1. NaLiCdO2 (space group C2/m), +1.5% biaxial strain in the (001) plane: DFT-PBEsol lowest zone-center optical phonon frequency (negative if imaginary) 47.68 cm^-1
2. ordered GaP0.8Sb0.2 (space group Imm2), +1% biaxial strain in the (100) plane: DFT-r2SCAN lowest zone-center optical phonon frequency (negative if imaginary) 63.03 cm^-1
3. WPd4 (space group I4/m), on the lattice of WNi4: HISS density of states within about 0.2 eV of the Fermi energy 0.448 states/eV per atom
4. A15 Mo3Ge: DFT (LDA) E_form -0.22 eV/atom; vs expt.: formation enthalpy = -21 kJ/mol
5. CuAgWS4 (space group I222): r2SCAN+rVV10 mean atomic volume 22.5 Å^3/atom
6. LiTlC (space group F-43m): LC-ωPBE calculated band gap 3.15 eV
7. Rb2MnI4 (space group I4/mmm): DFT-HSE06 cell length a 5.841 angstrom, c 18.18 angstrom, density ρ 3.928 g/cm3, average nearest-neighbour interatomic distance 3.125 angstrom, minimum distance from Rb to its nearest neighbors 3.691 angstrom, longest Rb bond length in the first coordination shell 4.147 angstrom
8. ZrSnSe3Te (space group P3m1), on the lattice of ZrTiSe3Te: r2SCAN+rVV10 lowest zone-center optical phonon frequency (negative if imaginary) 25.48 cm^-1
9. Li2SiSSe2 (space group Imm2): DFT-PBEsol mean atomic volume 20.9 Å^3/atom
10. In2GaP3 (space group I-4m2), -0.75% biaxial strain in the (001) plane: DFT-r2SCAN strain energy E_s 0.937 meV/atom, average in-plane stress (σ_xx + σ_yy)/2 (tensile > 0) -0.823 GPa
11. TaCu2Al3 (space group P4/mmm): vdW-DF2 bulk modulus B 111 GPa
12. La2AgSi (space group Fm-3m): WC density of states within about 0.2 eV of the Fermi energy 0.897 states/eV per atom, average Fermi velocity 2.513 10⁵ m/s
13. LaPdIn2 (space group Fm-3m): MS1 E_form -0.51 eV/atom
14. ordered MgGe2TeS0.5Se1.5 (space group Cm): DFT-HSE06 calculated band gap 0.65 eV
15. open-framework Si (Si24), +1.6% uniaxial strain along [010], other dimensions held: DFT-r2SCAN calculated band gap 0.75 eV; vs expt.: unstrained Si (Cmcm): band gap = 1.29 eV (powder, optical absorption edge)
16. 2H beta-GaSe, -0.75% uniaxial strain along [1-100]: DFT (LDA) mean atomic volume 23.5 Å^3/atom; vs expt.: unstrained GaSe (P63/mmc): volume = 24.24 Å³/atom (diffraction)